- L12 Cu3Au (Pm-3m), (100) surface, ending in 2 Cu over CuAu: DFT (r2SCAN) work function 4.49 eV
- B16Co5(101) surface (Pmma), outermost layer B, subsurface B, Co (out of CoB2), B (out of CoB) and B: DFT (r2SCAN) work function 5.09 eV
- ordered Cd0.5Zn0.5Se (Cm): r2SCAN+rVV10 theoretical band gap 1.31 eV; vs experiment: Cd0.5Zn0.5Se (alloy, F-43m): band gap = 2.1 eV (experimental value quoted from Adachi's 2009 compilation)
- Ag2CdGa2S8Zn3 (P1), V_Cd, under the most favorable growth conditions for the defect: r2SCAN with HSE06 band edges (remark: further charges may be stable) formation energy with Fermi level in mid gap 1.21 eV
- CaCuO2 (P4/mmm), (100) surface, ending in CaO over CuO, from the bulk band edges: hybrid DFT (HSE06) electron affinity 2.19 eV
- ordered ZnTe0.75Se0.25 (P-43m), H_i: DD-RSH-CAM transition level above valence band (+1/-1) 1.45 eV, transition level below conduction band (+1/-1) 1.08 eV
- As2CuGa3Te2(001) surface (P-4m2), outermost layer a half layer of Cu, subsurface Te: r2SCAN+rVV10 tensile surface stress averaged over directions -0.3 N/m
- B2 IrY(111) surface, outermost layer a half layer of Ir, subsurface Y: DFT (r2SCAN) outer atoms move out from slab middle (Ir) -0.42 Å
- hexagonal perovskite barium nickelate, Co_Ni: r2SCAN with HSE06 band edges zero phonon line (electron capture at charge +1) 1.93 eV, relaxation energy (electron capture at charge +1) 0.54 eV, mean phonon energy (electron capture at charge +1) 49 meV, lower bound on the Huang Rhys factor (electron capture at charge +1) 10.9, classical barrier to nonradiative capture (electron capture at charge +1) 0.90 eV, emission peak if radiative (electron capture at charge +1) 1.39 eV
- ZrSiO4 (I41/amd), Ga migration by the interstitial mechanism, zircon-type, charge +3: hybrid DFT (HSE06) migration barrier (along [0 0 1]) 0.29 eV
- B2MgO6Sn (R-3), Mg_Sn: r2SCAN with HSE06 band edges (remark: further charges may be stable) zero phonon line (electron capture at charge -1) 3.31 eV, relaxation energy (electron capture at charge -1) 1.27 eV, mean phonon energy (electron capture at charge -1) 104 meV, lower bound on the Huang Rhys factor (electron capture at charge -1) 12.2, classical barrier to nonradiative capture (electron capture at charge -1) 0.82 eV, emission peak if radiative (electron capture at charge -1) 2.04 eV
- calcium oxide, V_O[0], charge state 0: RPA+ on r2SCAN's orbitals (remark: this method missed its lab check) formation energy (against half a free O2 molecule) 7.22 eV